According to r²SCAN, tetragonal TiRhPdGe (space group I-4m2) has a shortest Rh–Ge distance of 2.72 angstrom, a shortest Ti–Pd distance of 2.72 angstrom and a shortest Ti–Rh distance of 2.72 angstrom. At the r2SCAN+rVV10 level, RbAgBrF (space group P-6m2) shows a shortest Ag–F distance of 2.40 angstrom, a shortest Ag–Br distance of 2.74 angstrom and a shortest Rb–F distance of 2.74 angstrom. At the r2SCAN shifted to the HSE06 gap level, LaErO3 (space group Pnma) shows a n (E ∥ a, λ = 589 nm) of 2.01, a refractive index for 589 nm light polarised parallel to the b-axis of 1.97 and a refractive index along the c axis at 589 nm of 2.02. According to r²SCAN, hexagonal Sc4SnC2S (space group P-6m2) has an average volume per atom of 16.8 Å³ per atom. At the r²SCAN level, cubic Bi12SiO20 (space group I23) shows a pressure coefficient of the band gap dE_g/dP of 23.7 meV/GPa, a computed dE_g/d ln V of -1.27 eV, a computed volume deformation potential of the minimum direct band gap of -1.53 eV and a bulk modulus −V(∂P/∂V) of 53.7 GPa. Experiment gives it a bulk modulus of 63 GPa (powder, synchrotron X-ray diffraction under pressure). According to r²SCAN, tetragonal LaRhGe3 (space group I4mm) has a bulk modulus B_0 of 105 GPa. According to r²SCAN, BaCu5Ga2 (space group Immm) has an average QTAIM atomic volume of Ba of 24.2 Å3, an average QTAIM atomic volume of Cu of 15.7 Å3 and an average QTAIM atomic volume of Ga of 17.4 Å3. At the r2SCAN+rVV10 level, triclinic C12H14N2S6 (space group P-1) shows a heat of formation of -0.02 eV atom⁻¹.